Within r2SCANh, Ti₄Ta₂O₁₃ (space group C2/c) is found to have a theoretical minimum direct band gap of 3.82 eV, a theoretical band gap with SOC of 3.82 eV, a mass per unit volume of 6.19 g/cm^3 and an energy relative to competing phases of 27 meV atom⁻¹.
BaPd₂O₃ (space group I4₁/amd) was studied in DFT-HSE06, where its theoretical minimum direct band gap equals 3.01 eV.
Within DFT-HSE06, Li₂Sn₂Te₃ (space group R3̄m) is found to have a theoretical minimum direct band gap of 1.01 eV.
Within DFT-r2SCAN, BaBi3O4SeI (space group Pmn21) is found to have a theoretical minimum direct band gap of 1.91 eV.
Within DFT-HSE06, InGa4S5 (space group Pnnm) is found to have a theoretical minimum direct band gap of 2.48 eV.
C₁₆H₂₀B₂N₂ (space group P1̄) was studied in DFT-HSE06, where its theoretical minimum direct band gap equals 2.75 eV.
Within DFT-r2SCAN, Cs₄MgBi₂ (space group P2₁/c) is found to have a theoretical minimum direct band gap of 0.89 eV.
Within DFT-HSE06, TiCl₂ (titanium dichloride) (space group P6₃/mmc) is found to have a theoretical minimum direct band gap of 1.57 eV.
Li₅V₃O₈ (space group C2/m) was studied in r2SCAN+U, where its theoretical minimum direct band gap equals 1.07 eV.
Within DFT-HSE06, Sr₂PbZr₃O₉ (space group Pnma) is found to have a theoretical minimum direct band gap of 4.81 eV.
Within DFT-HSE06, CaMgMn₂O₄ (space group Pc) is found to have a theoretical minimum direct band gap of 2.98 eV.
V₂O₅ (vanadium pentoxide) (space group Fdd2) was studied in DFT-HSE06, where its theoretical minimum direct band gap equals 4.17 eV. In the lab, V2O5 (Pmmn) shows a smallest direct gap of 2.3 eV (powder, diffuse reflectance).
Within DFT-HSE06, Na₂NiF₄ (space group Pbam) is found to have a theoretical minimum direct band gap of 6.30 eV.
Cr₂SiO₅ (space group P1̄) was studied in DFT-HSE06, where its theoretical minimum direct band gap equals 4.44 eV.
MoO₂F₂ (molybdenum difluoride dioxide) (space group R32) was studied in DFT-r2SCAN, where its theoretical minimum direct band gap equals 4.03 eV.
LiZnTaO₄ (space group Imma) was studied in r2SCANh, where its theoretical minimum direct band gap equals 3.77 eV, its theoretical band gap with SOC equals 3.57 eV, its mass per unit volume equals 6.90 g/cm^3 and its energy relative to competing phases equals 89 meV atom⁻¹.
Within HSE06+D3, HfNbN₃ (space group R3̄) is found to have a theoretical minimum direct band gap of 2.74 eV, a mass per unit volume of 8.89 g/cm^3 and an energy relative to competing phases of 113 meV atom⁻¹.
ZnInGa3ON4 (space group R3m) was studied in DFT-HSE06, where its theoretical minimum direct band gap equals 1.70 eV.
Within DFT-HSE06, InAlO₃ (space group R3m) is found to have a theoretical minimum direct band gap of 4.18 eV and a theoretical band gap with SOC of 3.93 eV.
Ag₂HgSiTeS₃ (space group Cm) was studied in DFT-HSE06, where its theoretical minimum direct band gap equals 1.33 eV.
Within r2SCAN+rVV10, SiAs₂S₄ (space group C2) is found to have a theoretical minimum direct band gap of 2.04 eV.
Within DFT-HSE06, PtI₂ (platinum(II) iodide) (space group Pnnm) is found to have a theoretical minimum direct band gap of 2.46 eV.
Pb9Mn3O16 (space group P-4n2) was studied in DFT-r2SCAN, where its theoretical minimum direct band gap equals 1.44 eV and its theoretical band gap with SOC equals 1.21 eV.
Within DFT-HSE06, AlSb (aluminum antimonide) (space group Pbam) is found to have a theoretical minimum direct band gap of 1.63 eV. As measured, AlSb (F-43m) has a smallest direct gap of 2.22 eV (single crystal, 300 K, p-type, electroreflectance).